Y$_3$ScO$_6$ (R3, rhombohedral) (-0.8% uniaxial strain along [0001]) was studied in HSE06, where its lattice constant a equals 5.668 Å, its lattice constant c equals 14.68 Å, its density equals 4.971 g/cm³, its mean distance to the nearest neighbour equals 2.161 Å, its shortest distance from Sc to its first shell of neighbours equals 2.099 Å and its longest distance from Sc to its first shell of neighbours equals 2.186 Å. Within HSE06, AlB2-type MnB2 (P6/mmm) (remark: not the ground state; doubtful: it relaxed to a cell whose proportions differ from the given one's by over 8%) is found to have a volume of 8.9 Å³ per atom. In the lab, it shows a volume of 7.92 Å³/atom (diffraction). CuInSeS (P$\bar{4}$, tetragonal) was studied in r2SCAN, where its theoretical band gap equals 0.23 eV. Experiment gives CuInSeS (alloy, I-42d) a band gap of 1.2 eV. KMnVF$_6$ (P312, trigonal) (-1% biaxial strain in the (0001) plane) was studied in HSE06, where its net moment equals 0.78 μB per atom. C22H25Br2NO2S2Sn (P-1) was studied in rVV10, where its hole mass (harmonic mean over directions) equals 3.642 m_e, its shear modulus (Hill average) equals 2.78 GPa, its Young's modulus (Hill average) equals 7.65 GPa and its Poisson's ratio (Hill average) equals 0.377. FeIr$_3$ (Pm$\bar{3}$m, cubic) (+1.5% biaxial strain in the (111) plane) was studied in PBEsol, where its net moment equals 0.00 μB per atom. Within PBEsol, orthorhombic Zr4MoCN4 (No. 44) is found to have an energy of formation of -1.49 eV per atom. C18H12N4 (P-1) (at 1.5 GPa) was studied in HISS, where its theoretical band gap equals 2.42 eV. Within r2SCAN, Zr$_2$TiNbSi$_4$ (Pm, monoclinic) is found to have an energy of formation of -0.82 eV per atom. Within r2SCAN, MnTcF$_6$ (Fm$\bar{3}$m, cubic) (spins alternating (111) planes) (remark: doubtful: a missing or small moment may come from starting with too little spin, or none) is found to have a volume of 16.1 Å³ per atom. Within vdW-DF2, KPrS$_2$ (R$\bar{3}$m, rhombohedral) (+0.8% biaxial strain in the (0001) plane) is found to have a spin polarisation near the Fermi level of 100 % and a largest spin moment on one atom of 1.909 μB. Within HSE06+D3(BJ), C$_{10}$H$_{10}$F$_2$CdN$_6$O$_2$ (P$\bar{1}$, triclinic) (remark: doubtful) is found to have a mean electron mass of 3.04 electron masses.